Pr5Co2B6 (R-3m): theory against experiment

Volume. Calculations give 16.66 Å³/atom with r²SCAN. Experiment gives 16.35 Å³/atom (diffraction).